First-principles data

orthorhombic CaSnO₃; HSEsol; theoretical direct band gap: 4.50 eV
chalcopyrite CuGaTe₂ (I4̄2d), on the r2SCAN+rVV10 structure; an optimally tuned hybrid with spin-orbit coupling; theoretical direct band gap: 1.23 eV [measured: band gap 1.23 eV (chalcopyrite)]
rhombohedral GaF₃; revPBE+D3; theoretical direct band gap: 4.88 eV [measured: band gap 9.8 eV]
orthorhombic KV₂O₄(IO₃)₃ (Ima2); HSE06+D3; theoretical direct band gap: 2.74 eV
CsMnBr3 (P63/mmc); DFT-r2SCAN; theoretical direct band gap: 3.33 eV
LaRhO3 (Pnma), on the r2SCAN structure; G0W0@HSE06; theoretical direct band gap: 2.46 eV [measured: band gap 1.35 eV]
wolframite InTaO₄; revPBE; theoretical direct band gap: 3.67 eV
monoclinic KZn₄(BO₃)₃ (P2/c); DFT-PBE; theoretical direct band gap: 2.88 eV
rhombohedral Tl₂S (R3), on the r2SCAN+rVV10 structure; an optimally tuned hybrid with spin-orbit coupling; theoretical direct band gap: 1.34 eV [measured: band gap 1.12 eV (anti-CdI2-type superstructure, optical absorption)]
orthorhombic NaSc(SeO₃)₂ (Pnma); r²SCANh; theoretical direct band gap: 5.25 eV [measured: optical gap 5.5 eV (298 K, UV-vis diffuse reflectance)]
KNbO3 (Pm-3m); RPBE; theoretical direct band gap: 2.16 eV
demicheleite-(I) (BiSI), on the r2SCAN+rVV10 structure; QSGW; theoretical direct band gap: 3.01 eV [measured: smallest direct gap 1.63 eV (room-temperature photoluminescence peak)]
orthorhombic CsB₃O₅ (P2₁2₁2₁); revTPSS; theoretical direct band gap: 5.82 eV [measured: optical gap 7.42 eV (absorption edge)]
orthorhombic VOCl (Pmmn); r²SCAN0; theoretical direct band gap: 4.46 eV [measured: band gap 2.0 eV (bulk)]
NaInO2 (R-3m), on the r2SCAN structure; LC-ωPBE; theoretical direct band gap: 9.02 eV [measured: band gap 3.9 eV (rhombohedral delafossite, powder, diffuse reflectance spectroscopy)]
CsGeB3O7 (Pna21), on the r2SCAN structure; r²SCAN0; theoretical direct band gap: 7.85 eV [measured: band gap 5.76 eV]
zinc-blende InSb (F-43m), on the r2SCAN+rVV10 structure; r²SCAN0; theoretical direct band gap: 1.13 eV [measured: band gap 0.17 eV (sphalerite, 300 K, direct)]
Cs2Hg3I8 (Cm), on the r2SCAN+rVV10 structure; G0W0@HSE06; theoretical direct band gap: 3.49 eV
perovskite NdScO₃, on the r2SCAN structure; r²SCANh (remark: 4f levels left out); theoretical direct band gap: 5.86 eV [measured: NdScO3 (Pnma): optical gap 5.52 eV (extrapolated as a direct edge, at an unstated temperature, by spectroscopic ellipsometry, on a film)]
fluorite TbO₂, 4f electrons in the valence; DFT-HSE06; theoretical direct band gap: 2.66 eV [measured: band gap 2.0 eV (fluorite, powder, diffuse reflectance)]
trigonal (NH₄)₆Sb₄(SO₄)₃F₁₂ (P3); r²SCAN, corrected for spin-orbit coupling; theoretical direct band gap: 4.53 eV
mixed-valence perovskite CsAuBr₃, on the r2SCAN+rVV10 structure; DD-r²SCANH; theoretical direct band gap: 0.72 eV [measured: optical gap 1.6 eV (distorted perovskite, optical reflectivity)]
orthorhombic Sr₄V₂O₄(Se₂O₅)(SeO₃)₄ (Fdd2), on the r2SCAN structure; PBE0; theoretical direct band gap: 4.92 eV [measured: band gap 2.66 eV (powder, UV-vis diffuse reflectance)]
rhombohedral K₂Mg(CO₃)₂ (R3̄m); PBE0; theoretical direct band gap: 7.02 eV